Simulation summary

| compound | symmetry | case | theory | remark | result | observed |
|---|---|---|---|---|---|---|
| GaAs | - | -2% biaxial strain in the (001) plane | LDA | - | wavenumber of the lowest-lying optical phonon at the Brillouin zone centre (negative if imaginary) 278.6 cm-1 | - |
| Cd2MnZnTe4 | Cm, #8 | - | GGA-PBE | - | hole effective mass (harmonic mean over directions) 0.174 mₑ; largest atomic spin magnetic moment 4.111 μB | - |
| L12 Pt3Ag | Pm-3m, #221 | - | GGA-PBE | - | DOS within ~0.2 eV of E_F 0.869 states/eV per atom | - |
| SnO2 | P3221, #154 | - | LDA | - | mean atomic volume 15 Å^3/atom | SnO2 (P42/mnm): volume 11.91 Å³/atom (diffraction) |
| CsTlF3 | Fm-3m, #225 | +0.8% biaxial strain in the (110) plane | GGA-PBEsol | - | theoretical E_gap 1.6 eV | - |
| AgNCO | R3m | - | LDA | - | hole effective mass (harmonic mean over directions) 1.177 mₑ | - |
| Zn3As2 | Ia-3, #206 | -2% biaxial strain in the (001) plane | GGA-PBE | - | strain energy 4.500 meV/atom; half-trace of the in-plane stress tensor (compression negative) -1.564 GPa | - |
| Cs2Tl2BrCl5 | I4mm | -1.2% uniaxial strain along [100] | GGA-PBEsol | - | lattice parameter c 11.32 Å; theoretical density 4.490 g/cm3; average nearest-neighbor distance ⟨d_NN⟩ 2.873 Å; minimum distance from Tl to its nearest neighbors 2.605 Å; distance from Tl to its farthest first-shell neighbor 3.082 Å; mean ε_trans 0.469 % | - |
| GeSe | P63mc | - | HSE | - | theoretical E_gap 1.4 eV | GeSe (Pnma): band gap 1.0 eV (single crystal, optical absorption) |
| In3NO3 | R-3m, #166 | - | PET-OMat-S+D3(BJ) (machine-learned potential) | - | mean atomic volume 14 Å^3/atom | - |
| Mo | - | +1.6% biaxial strain in the (001) plane | MEAM (force field) | - | mean atomic volume 16 Å^3/atom | unstrained Mo (Im-3m): volume 15.59 Å³/atom (diffraction) |
| BiPO4 | Cmcm, #63 | +1.5% biaxial strain in the (010) plane | HSE06@PBE | - | theoretical smallest direct gap 5.541 eV | - |
| Cs2MnF4 | I4/mmm, #139 | at 2 GPa | LDA | - | net magnetic moment μ 0.7 Bohr magnetons per atom | - |
| TaSbO5 | Amm2, #38 | - | GGA-PBEsol | - | electron band mass 0.47 mₑ | - |
| HfTiI8 | P2 | - | mBJ | - | hole effective mass (harmonic mean over directions) 0.746 mₑ | - |
| RbWAs2F | P4/mmm, #123 | - | PET-MAD-S 1.6 (machine-learned potential) | - | single-crystal elastic constant C11 236.3 GPa; single-crystal elastic constant C12 11.10 GPa; single-crystal elastic constant C13 50.34 GPa; single-crystal elastic constant C33 111.5 GPa; single-crystal elastic constant C44 48.57 GPa | - |
| PbGe3 | P3m1, #156 | - | GGA-PBE | - | enthalpy of formation 0.2 eV/atom | - |
| Cd4SSeTe2 | Cm, #8 | - | PET-MAD-S 1.6 (machine-learned potential) | - | mean atomic volume 31 Å^3/atom | - |
| KAgH2O2 | Pma2, #28 | - | GGA-PBEsol | - | mean atomic volume 12 Å^3/atom | - |
| CoSnO3 | R-3, #148 | - | GGA-PBE | not the ground state | largest atomic spin magnetic moment 2.591 μB | - |
| Mn4Cd9In | Cmcm, #63 | - | GGA-PBE | - | a-axis lattice constant 8.402 Å; b lattice parameter 14.63 Å; lattice parameter c 9.337 Å | - |
| Li2Pd3SSe8 | R-3m, #166 | - | MACE-MPA-0 (machine-learned potential) | - | wavenumber of the lowest-lying optical phonon at the Brillouin zone centre (negative if imaginary) 65.04 cm-1 | - |
| InGa3Al2P2As4 | P1 | +1% uniaxial strain along [100] | PET-OMat-S (machine-learned potential) | - | strain energy 0.652 meV/atom; stress along the uniaxial loading direction (positive for tension) 0.935 GPa | - |
| Ta2Nb3P5 | R-3m, #166 | - | PET-OMAD-S (machine-learned potential) | - | arithmetic mean of the Voigt and Reuss shear moduli 67.48 GPa; Young's modulus (Voigt–Reuss–Hill average) 179.3 GPa; single-crystal elastic constant C11 246.7 GPa; single-crystal elastic constant C12 131.0 GPa; single-crystal elastic constant C13 143.4 GPa; single-crystal elastic constant C33 241.7 GPa | - |
| Tl2OsBr6 | Fm-3m, #225 | - | r²SCAN | - | DOS within ~0.2 eV of E_F 0.539 states/eV per atom; spin polarization near E_F -100 %; largest atomic spin magnetic moment 1.216 μB | - |
| CaH2GeO4 | I-42d, #122 | at 6 GPa | optB88-vdW | - | mean atomic volume 10 Å^3/atom | - |
| Pd2Au3In2Ge3 | P2/m | - | PET-OMat-S (machine-learned potential) | without LO-TO splitting | highest-frequency Γ mode without LO–TO splitting 196 cm-1 | - |
| NbCu | R-3m, #166 | - | SevenNet-l3i5 (machine-learned potential) | - | enthalpy of formation 0.4 eV/atom | - |
| MnFe2Ni9 | P-3m1 | +1.5% biaxial strain in the (0001) plane | r²SCAN | - | DOS within ~0.4 eV of E_F 0.553 states/eV per atom; spin polarization near E_F -45.78 %; largest atomic spin magnetic moment 3.633 μB | - |
| NbPt3S6Se2 | P2/m, #10 | -3% biaxial strain in the (100) plane, other dimensions held | optB88-vdW | - | theoretical E_gap 0.0 eV | - |
| BaSnO2S | P4/mmm | at 10 GPa | GGA-PBE | - | a-axis lattice constant 4.165 Å; lattice parameter c 4.855 Å; theoretical density 6.311 g/cm3; average nearest-neighbor distance ⟨d_NN⟩ 2.324 Å | - |
| PtS2 | P63mc, #186 | - | HSE | - | theoretical smallest direct gap 1.728 eV | - |